{"formula": "Hf₃TaN₄ (hafnium tantalum nitride)", "sg": "P-6m2", "xc": "HSE06 hybrid DFT", "volume [Å³/atom]": 11}
{"formula": "RbAgTe (rubidium silver telluride)", "sg": "P4/nmm", "xc": "DFT-LDA", "volume [Å³/atom]": 30}
{"formula": "Hf₂PdSi₂ (hafnium palladium silicide)", "sg": "Immm", "case": "at 1.5 GPa", "xc": "DFT-LDA", "volume [Å³/atom]": 16}
{"formula": "NbMo", "sg": "Pm-3m", "xc": "AM05", "volume [Å³/atom]": 16}
{"formula": "Al₆P₂AsSb₃", "sg": "P3m1", "case": "+1.5% biaxial strain parallel to (11-20)", "xc": "r2SCAN+D3(BJ)", "volume [Å³/atom]": 25}
{"formula": "Ti₈Hg intermetallic", "sg": "I4/mmm", "xc": "r2SCAN+SOC", "volume [Å³/atom]": 17}
{"formula": "HfSi3C4", "sg": "Amm2", "xc": "WC", "volume [Å³/atom]": 12}
{"formula": "Al₄GaN₂P₃", "sg": "I-4m2", "case": "+1.6% biaxial strain parallel to (001)", "xc": "HSE06 hybrid DFT", "volume [Å³/atom]": 16}
{"formula": "Pb4SSe3", "sg": "P4/mmm", "xc": "DFT (PBEsol)", "volume [Å³/atom]": 28}
{"formula": "Nb₃W₄Mo intermetallic", "sg": "P4/mmm", "xc": "optB88-vdW", "volume [Å³/atom]": 17}
{"formula": "Pd5Ge", "sg": "C2/m", "xc": "PET-OMat-S (machine-learned potential)", "volume [Å³/atom]": 15}
{"formula": "CsRbHfCl₆ (cesium rubidium hafnium chloride)", "sg": "F-43m", "xc": "r2SCAN+D3(BJ)-ATM", "volume [Å³/atom]": 30}
{"formula": "Ca2InNi2", "sg": "Immm", "xc": "HSE06 hybrid DFT", "volume [Å³/atom]": 21}
{"formula": "BeCdO₂ (beryllium cadmium oxide)", "sg": "I-42d", "xc": "PBEsol+D3(BJ)-ATM", "volume [Å³/atom]": 10}
{"formula": "RbLaS₂ (rubidium lanthanum sulfide)", "sg": "R3m", "xc": "rSCAN", "volume [Å³/atom]": 31, "experimental value": "RbLaS2 (R-3m): volume = 30.54 Å³/atom (293 K, diffraction)"}
{"formula": "Fe₈SbAs₂P", "sg": "Imm2", "xc": "r2SCAN meta-GGA", "remark": "doubtful", "volume [Å³/atom]": 14}